Calculated properties

## ZnNi2Nb in P4/mmm
PET-OMat-S (machine-learned potential) results
bulk modulus: 166 GPa

## PdCoFe2 in Cmmm
EAM (force field) results
bulk modulus: 158 GPa

## rock-salt LaAs in Fm-3m
SevenNet-0 (machine-learned potential) results
bulk modulus: 63 GPa
experimental value: bulk modulus = 92 GPa

## face-centered cubic cobalt metal
DFT-PBE results
bulk modulus: 218 GPa
experimental value: bulk modulus = 182 GPa (300 K)